Calculated properties

At the PBE level, 2-MnP₄ shows a calculated direct band gap of 0.55 eV. When MnP4 (monoclinic 8-layer (8L), C2/c) is measured, the band gap is 0.28 eV (single crystal, thermal gap, twice the resistivity activation energy, resistivity vs temperature).

According to HSE06 with spin-orbit coupling, CsCl-type CsI (geometry from r2SCAN plus rVV10 nonlocal correlation) has a calculated direct band gap of 4.69 eV. Experimentally, it has a band gap of 6.4 eV (B2 (CsCl type), at zero pressure).

According to DD-RSH-CAM with spin-orbit coupling, KInSe2 [C2/c] (on the r2SCAN+rVV10 structure) has a calculated direct band gap of 3.22 eV. When KInSe2 (C2/c) is measured, the band gap is 2.71 eV (film, UV/visible spectroscopy).

At the BLYP level, paramelaconite (Cu₄O₃) shows a calculated bandgap energy of 0.05 eV. In experiments on Cu4O3 (I41/amd), the band gap is 1.5 eV (film, optical absorption).

At the RPBE level, rock-salt YbSe [#225] shows an isotropic shear modulus of 34.6 GPa, an orientation-averaged Young's modulus of 81.8 GPa, an isotropic Poisson's ratio of 0.182, a C11 of 109 GPa, a C12 of 9.9 GPa and a C13 of 9.9 GPa.

According to LDA, Ba₂YInSe₅ [#36] has a cell volume per atom of 27.9 Å³/atom. When Ba2YInSe5 (Cmc21) is measured, the volume is 29.37 Å³/atom (153 K, diffraction).

According to r2SCAN, Sr(N₃)₂ [#70] has an ion-clamped dielectric constant of 2.84.

At the optB88-vdW level, Ti₂InC MAX phase shows a bulk modulus K of 130 GPa. In the lab, it shows a bulk modulus of 148 GPa (MAX phase).

According to PBE, spinel CdCr2Se4 [Fd-3m] has an enthalpy of formation of -0.56 eV per atom.

According to r2SCAN-L, CrF₂ [#14] has an a-axis length of 3.638 Å, a lattice parameter b of 4.653 Å, a unit cell dimension c of 5.496 Å and a unit-cell angle β of 120.97 degrees. In experiments on it, a = 3.505 Å (diffraction cell quoted from ICSD 31827, on the paper's own axes).

According to PBEsol, YMnO₃ [#185] has an enthalpy of formation of -2.71 eV per atom.

At the PBE+D3 level, antifluorite K₂S shows an a-axis length of 7.334 Å. In the lab, K2S (Fm-3m) shows a = 7.39 Å (fluorite, X-ray diffraction).

At the MACE-MPA-0 (a learned potential that was trained on PBE), at its own relaxed structure and not DFT's level, hexagonal Laves phase LaOs₂ shows an enthalpy of formation of -0.07 eV per atom.

According to r2SCAN0, KLuW2O8 [C2/c] (remark: the highest polar mode's) has a ν_TO(Γ) of 972 cm^-1.

At the PBE0 level, YNiGe3 [Cmmm] shows an enthalpy of formation of -0.64 eV per atom.

According to vdW-DF-cx, cubic BaZrO₃ has a cell volume per atom of 14.7 Å³/atom. Experimentally, it has a volume of 14.73 Å³/atom (diffraction).

At the optB86b-vdW level, sursassite (Mn₂Al₃Si₃O₁₁(OH)₃) shows a spin magnetic moment of Mn of 4.16 μ_B.

According to BEEF-vdW, with its ensemble's spread, AlB2-type YB₂ has an enthalpy of formation of -0.59 eV per atom.

At the r2SCANh level, cubic GaV₄S₈ shows a net magnetization of 0.54 μB/atom. Measurements on GaV4S8 (F-43m) find a saturation moment per atom of 0.062 μB.

According to revPBE, CdCl2-type CoCl₂ [#166] (remark: it relaxed far from the starting structure) has an a-axis length of 3.612 Å and a unit cell dimension c of 23.604 Å. Experimentally, it has a = 3.553, c = 17.39 Å (CdCl2 type).

According to r2SCAN, B₆P [#166] has a cell volume per atom of 8.7 Å³/atom.

According to vdW-DF3-opt2, rhombohedral perovskite PrAlO₃ has a cell volume per atom of 10.8 Å³/atom. Experiment gives PrAlO3 (R-3c) a volume of 10.78 Å³/atom (diffraction).

At the BLYP level, chalcopyrite CuGaS2 [I-42d] shows an ω_max(Γ) with LO-TO splitting of 340 cm^-1.

At the revTPSS level, xenotime ErPO₄ shows an a-axis length of 6.870 Å and a unit cell dimension c of 5.979 Å. When it is measured, a = 6.851, c = 5.997 Å (xenotime, single crystal, single-crystal X-ray diffraction).

At the vdW-DF-cx level, rhombohedral BiFeO₃ shows a cell volume per atom of 12.2 Å³/atom. In experiments on BiFeO3 (R3c), the volume is 12.36 Å³/atom (296 K, diffraction).

According to r2SCANh, wolframite-type NiWO₄ has a spin magnetic moment of Ni of 1.70 μ_B. Measurements on it find an ordered moment of 2.25 μB (single crystal, for Ni, single-crystal neutron diffraction).

According to evGW0, monoclinic WO₃ [#14] (structure from r2SCAN relaxation) has a calculated bandgap energy of 3.31 eV. Measurements on it find a band gap of 2.6 eV.

At the revPBE+D3 level, SmCrO₃ [#62] shows a cell volume per atom of 11.3 Å³/atom. In the lab, SmCrO3 (Pm-3m) shows a volume of 11.50 Å³/atom (diffraction).

At the r2SCAN+D3 level, zinc-blende CdS [#216] shows a C33 of 74.4 GPa, a C44 of 25.2 GPa and a C66 of 25.2 GPa.

At the HSEsol level, o-SiP shows a calculated bandgap energy of 1.91 eV. Experiment gives it a band gap of 1.71 eV.

According to r2SCAN0, chalcopyrite AgGaS₂ has an ω_max(Γ) with LO-TO splitting of 408 cm^-1.

According to RPBE, GdCd₄O(BO₃)₃ [#8] (remark: in its own antiferromagnetic order) has a net magnetization of 0.00 μB/atom.